With r²SCAN, we obtain for tetragonal LiMn2Rh3 (space group P4/mmm) a density of states within about 0.4 eV of the Fermi level of 0.850 states/eV per atom, a spin polarisation near the Fermi level of 52.93 % and a largest spin moment on one atom of 3.684 μB.
With HSE, we obtain for Cd substituting for Gd in GdVO4 (space group I41/amd) (1 in 6) a calculated widest gap near the Fermi level of 4.062 eV, a calculated gap between filled and empty levels of 0.000 eV, a net spin moment of the cell of 34 μB and a largest spin moment on one atom of 6.846 μB.
With DFT-LDA, we obtain for tetragonal TiNi2Cu(110) surface (space group P4/mmm) (slab thickness = 10.7 Å) a work function of 4.87 eV.
With mBEEF, we obtain for a Cl-for-P substitution (site 2 of 7) in trigonal TaNbMo5P7 (space group P3m1) (1 in every 21 substituted) (remark: doubtful: it includes the strain energy of another functional's geometry) a substitution energy of 2.61 eV.
With r²SCAN, we obtain for a P-for-O substitution (4-fold site) in monoclinic La2Ni2O5 (space group C2/c) (1 in every 20 substituted) a net spin moment of the cell of 1 μB and a largest spin moment on one atom of 0.372 μB.
With r²SCAN, we obtain for tetragonal TiNi2Ga(110) surface (space group P4/mmm) (slab thickness = 6.4 Å) a mean distance to the nearest neighbour of 2.477 Å, a distance between the film's outermost nuclei of 4.499 Å and a shortest distance between two atoms of 2.413 Å.
With r2SCAN+rVV10, we obtain for neutral interstitial Se in hexagonal W2Se3Te (space group P-6m2) (48-atom host supercell) a calculated widest gap near the Fermi level of 0.685 eV and a calculated gap between filled and empty levels of 0.685 eV.
Calculations on orthorhombic Cd2OS(110) surface (space group Cmc21) (slab thickness = 3.5 Å) with HSE yield a calculated smallest direct gap of 2.997 eV.
With r2SCAN+SOC, we obtain for orthorhombic Y2PdGe(010) surface (space group Amm2) (slab thickness = 11.6 Å) a work function of 3.34 eV.
With r²SCAN, we obtain for tetragonal MgTiNi(100) surface (space group P4/nmm) (slab thickness = 7.5 Å) a mean distance to the nearest neighbour of 2.540 Å, a distance between the film's outermost nuclei of 6.168 Å and a shortest distance between two atoms of 2.411 Å.
With HISS, we obtain for orthorhombic Pt5NiGe3(010) surface (space group Amm2) (slab thickness = 17.3 Å) a calculated band gap of 0.00 eV.
Calculations on σ-Ni2P2O7(010) surface (space group P21/c) (slab thickness = 9.8 Å) with r2SCAN+rVV10 (remark: not the ground state) yield an ionization potential of 7.03 eV.
Calculations on Ge4Se7O (space group P1) with HSE yield an energy of mixing from GeO2 and GeSe2 in the P41212 structure of 41.81 meV/atom.
With GGA-PBEsol, we obtain for tetragonal SrTe3(100) surface (space group P-421m) (slab thickness = 11.6 Å) an ionization potential of 5.15 eV.
Calculations on a neutral Pt vacancy defect in cubic CuPtSb (space group F-43m) (24-atom host supercell) with GGA-PBEsol yield a density of states within about 0.4 eV of the Fermi level of 0.490 states/eV per atom.
Calculations on a Ta-for-Hg substitution in β-HgS (1 in every 16 substituted) with GGA-PBEsol (remark: doubtful: two programs disagree under PBEsol) yield a substitution energy of 0.13 eV.
With GGA-PBEsol, we obtain for orthorhombic V5Ni(010) surface (space group Cmmm) (slab thickness = 12.0 Å) a work function of 4.79 eV.
With GGA-PBEsol, we obtain for a Sr-for-Ba substitution (site 1 of 2) in trigonal NaBa3Ru2O9 (space group P-3m1) (1 in every 6 substituted) a substitution energy of 0.19 eV.
With OFR2, we obtain for a thin film exposing the (001) face of TiPt4 (≈14-Å-thick layer with the outermost Pt substituted by Au, indices in the ordered crystal's lattice basis) a work function of 5.17 eV.
With DFT-LDA, we obtain for SrRu2Ge2 (space group I4/mmm) a density of states within about 0.2 eV of the Fermi level of 0.468 states/eV per atom.
Calculations on trigonal HfWN(11-20) surface (space group P3m1) (slab thickness = 7.8 Å) with HSE yield a density of states within about 0.2 eV of the Fermi level of 0.377 states/eV per atom.
Calculations on tetragonal Mg2Sc2Ir4B(101) surface (space group I4/mmm) (slab thickness = 9.4 Å) with SevenNet-0 (machine-learned potential) yield a surface energy of 1.35 J/m2.
Calculations on Na substituting for Ba in Ba2LaRuO6 (space group P-1) (1 in 6) with WC (remark: not the ground state; doubtful: it includes the strain energy of another functional's geometry) yield a substitution energy of 3.94 eV.
Calculations on trigonal Sn4PtS8Se2 (space group P3m1) with PET-MAD-S 1.6+D3(BJ) (machine-learned potential) yield a bulk modulus of 42 GPa.
Calculations on hexagonal CaAg6Ga4 (space group P-6m2) with HSE yield a density of states within about 0.4 eV of the Fermi level of 0.315 states/eV per atom.
Calculations on neutral interstitial Se in rhombohedral Y8BiTe4Se3 (space group R-3m) (32-atom host supercell) with r²SCAN yield a largest shift of a host atom of 0.705 Å.
Calculations on hexagonal CaCdPH(11-20) surface (space group P63mc) (slab thickness = 4.2 Å) with GGA-PBEsol yield a surface energy of 0.71 J/m2.
With r²SCAN, we obtain for a neutral Sc vacancy defect (13-fold site) in rhombohedral Sc2Ni3Sn2 (space group R3m) (28-atom cell, μi = μi(pure element)) a formation energy of 3.37 eV.
With HSE, we obtain for monoclinic Mg2CdZnSe4 (space group Cm) a shortest distance between two atoms of 2.492 Å.
Calculations on SrCaSn (space group Pnma) with r²SCAN yield a volume of 35.1 Å³/atom. As measured, it has a volume of 35.12 Å³/atom (diffraction).
With GGA-PBEsol, we obtain for tetragonal Sc4TiAs5 (space group I4/m) a density of states within about 0.2 eV of the Fermi level of 0.312 states/eV per atom, a shear modulus (Hill average) of 60.95 GPa, a Young's modulus (Hill average) of 151.8 GPa, an elastic constant C11 of 212.8 GPa, an elastic constant C12 of 54.48 GPa and an elastic constant C13 of 32.30 GPa.
Calculations on monoclinic Cu2BiO3 (space group P21/c) with GGA-PBEsol yield a density of states within about 0.4 eV of the Fermi level of 0.424 states/eV per atom, a shear modulus (Hill average) of 21.93 GPa, a Young's modulus (Hill average) of 61.59 GPa, a Poisson's ratio (Hill average) of 0.404, a longitudinal speed of sound in a polycrystal of 4.127 km/s and a transverse speed of sound in a polycrystal of 1.655 km/s.